First-principles data

| formula | space group | case | functional | remark | result | measured |
|---|---|---|---|---|---|---|
| V2Fe3C2 | #15 | - | PBE | - | largest on-site spin moment 1.310 μ_B | - |
| manganese selenophosphate | #148 | under an applied pressure of 4 GPa | rev-vdW-DF2 | - | largest on-site spin moment 4.002 μ_B | MnPSe3 (R-3): ordered moment 4.67 μB (for Mn, give or take 0.15, at 15 K, by neutron total scattering, on a powder) |
| Rb2KNiF6 | #2 | - | PBE+U | - | largest on-site spin moment 2.330 μ_B | - |
| Ni3Al2 | #123 | ε_biax = +0.75% in the (001) plane | PBE | doubtful | largest on-site spin moment 0.202 μ_B | - |
| LuSbV2O8 | #119 | - | r2SCAN | - | largest on-site spin moment 0.000 μ_B | - |
| SrPbCrNbO6 | #216 | ε_biax = -1.5% in the (001) plane | PBE | - | largest on-site spin moment 2.240 μ_B; strain energy 6.242 meV per atom; average in-plane stress (tensile positive) -5.332 GPa | - |
| Sr2NbRuO6 | #87 | - | LDA | - | largest on-site spin moment 0.001 μ_B | - |
| Sr3RuCoO7 | #107 | - | r2SCAN | - | largest on-site spin moment 2.750 μ_B | - |
| NaV6Cu2O12 | #147 | - | PBE+U | - | largest on-site spin moment 1.710 μ_B | - |
| MnNiGeO4 | Imma | - | r2SCAN | - | largest on-site spin moment 4.510 μ_B | - |
| CaCuCl4 | - | 2D sheet | PBEsol | - | largest on-site spin moment 0.517 μ_B | - |
| CaCr2GeO6 | #9 | - | r2SCAN | - | largest on-site spin moment 2.910 μ_B | - |
| manganese(II) aluminate | #227 | using the MnV2O4 cell parameters | SCAN | - | largest on-site spin moment 4.513 μ_B | unstrained MnAl2O4 (cubic, Fd-3m): ordered moment 3.91 μB (for Mn, 4.2 K) |
| Lu3Ni7B2 | #194 | - | PBE | - | largest on-site spin moment 0.000 μ_B | - |
| La3CrGeSi | #62 | - | PBE | - | largest on-site spin moment 3.130 μ_B | - |
| LiLa2RuO6 | #14 | (010) plane strained biaxially by -2.25%, remaining dimensions unchanged | PBE+rVV10L | - | largest on-site spin moment 1.887 μ_B | unstrained LiLa2RuO6 (P21/c): ordered moment 2.2 μB (powder, for Ru, neutron diffraction) |